First-principles data

1. cubic potassium fluorosilicate, Cs-for-K substitution (Cs_K), 1 out of 8: MACE-MPA-0 (machine-learned potential) energy of substitution 0.12 eV
2. cadmium zinc sulfide CdZnS2 [No. 160], (11-20) face, 9.9-Å-thick slab: DFT-r2SCAN specific surface energy 0.43 J/m²
3. L12 Cu3Au(111) surface [No. 221], 6.4-Å-thick slab: DFT-r2SCAN (remark: doubtful: the k-mesh, or the interpolation on it, may be too coarse) electronic density of states near the Fermi level (within about 0.2 eV) 0.477 states/eV per atom
4. HfZrTi2N4 [I4/mmm], Ta substituting for Hf, 1 in 4: DFT-PBEsol unit cell dimension a 4.383 Å, c lattice constant 8.751 Å, ⟨dNN⟩ (dopant site, 6-fold coordination) 2.171 Å, per-atom volume change ΔV/V0 -0.643 %
5. WC-type niobium mononitride(11-20) surface, 8.8-Å-thick slab: DFT-PBE (remark: doubtful: it includes the strain energy of another functional's geometry) specific surface energy 2.88 J/m²
6. intermetallic MgSc2Ga2 [No. 127]: DFT-PBEsol unit cell dimension a 7.174 Å, c lattice constant 3.769 Å [measured: a = 7.158, c = 3.917 Å (293 K, diffraction)]
7. intermetallic TaMo(100) surface [No. 65], 11.3-Å-thick slab: RPBE E_vac − EF 3.73 eV
8. monoclinic GaAlO3 [C2/m], Zn substituting for Ga, 1 in 6: DFT-PBEsol unit cell dimension a 12.18 Å, lattice parameter b 3.002 Å, c lattice constant 5.721 Å, ⟨dNN⟩ (dopant site, 6-fold coordination) 2.071 Å, per-atom volume change ΔV/V0 0.807 %
9. intermetallic AuCuSn8 [No. 21]: DFT-PBEsol (remark: doubtful: it includes the strain energy of another functional's geometry) E_form -0.04 eV/atom
10. BiSb3Te6 [P1], I substituting for Te (site 3 of 6), 1 in 18: r2SCAN+rVV10 (remark: doubtful: it includes the strain energy of another functional's geometry) energy of substitution 0.04 eV
11. intermetallic ScNbGa2(110) surface [No. 123], 10.2-Å-thick slab: DFT-PBE electronic density of states near the Fermi level (within about 0.2 eV) 0.723 states/eV per atom
12. BiVP2Br2 [No. 6], neutral Br vacancy defect (Va_Br) (2-fold site), 24-site supercell, all Δμ = 0 relative to the elemental phases: DFT-r2SCAN (remark: doubtful: it includes the strain energy of another functional's geometry) formation energy 1.20 eV
13. scandium aluminum indium nitride Sc4AlInN6 [No. 12]: BLYP E_form -1.58 eV/atom
14. intermetallic AgCuIn4 [No. 97]: DFT (LDA) electronic density of states near the Fermi level (within about 0.4 eV) 0.410 states/eV per atom
15. cobalt platinum silicide CoPtSi4 [No. 166], (11-20) face, 3.9-Å-thick slab: DFT-PBEsol electronic density of states near the Fermi level (within about 0.2 eV) 0.435 states/eV per atom
16. hafnium zirconium tin oxide Hf2ZrSnO8 [No. 47], Y-for-Hf substitution (Y_Hf) (site 1 of 2), 1 out of 4: DFT-r2SCAN unit cell dimension a 3.254 Å, lattice parameter b 6.887 Å, c lattice constant 6.879 Å, ⟨dNN⟩ (dopant site, 6-fold coordination) 2.220 Å, per-atom volume change ΔV/V0 3.002 %
17. intermetallic AuAg(11-20) surface [No. 187], 4.4-Å-thick slab: PBEsol+D3(BJ) (remark: doubtful: it includes the strain energy of another functional's geometry) specific surface energy 1.80 J/m²
18. TiTaC2 [R-3m], neutral Ti vacancy, 28-atom cell: DFT-r2SCAN electronic density of states near the Fermi level (within about 0.4 eV) 0.210 states/eV per atom
19. indium bismuthide [No. 129], Sn-for-Bi substitution (Sn_Bi), doped with 12.5% tin: DFT-PBEsol electronic density of states near the Fermi level (within about 0.4 eV) 0.397 states/eV per atom
20. palladium chromium antimonide PdCrSb2 [No. 164], (10-10) face, 7.1-Å-thick slab: DFT-PBEsol mean nearest-neighbour distance 2.673 Å, geometric slab thickness excluding atomic radii 5.688 Å, closest atom–atom distance 2.647 Å
21. BiSbSeTe2 [No. 1]: PBE+D3(BJ) unit cell dimension a 4.251 Å, lattice parameter b 7.336 Å, c lattice constant 10.17 Å
22. Cd3In2SiO8 [No. 8]: rSCAN (remark: doubtful: it includes the strain energy of another functional's geometry) E_form -1.75 eV/atom
23. Mg2SnSiN4 [I-4], (100) surface, 9.5 Å film: DFT-PBE specific surface energy 2.76 J/m²
24. potassium sodium sulfide KNa5S6 [No. 38], neutral Na-on-S antisite (Na_S) (site 1 of 2), 36-site supercell, all Δμ = 0 relative to the elemental phases: revPBE (remark: doubtful: it includes the strain energy of another functional's geometry) formation energy 0.19 eV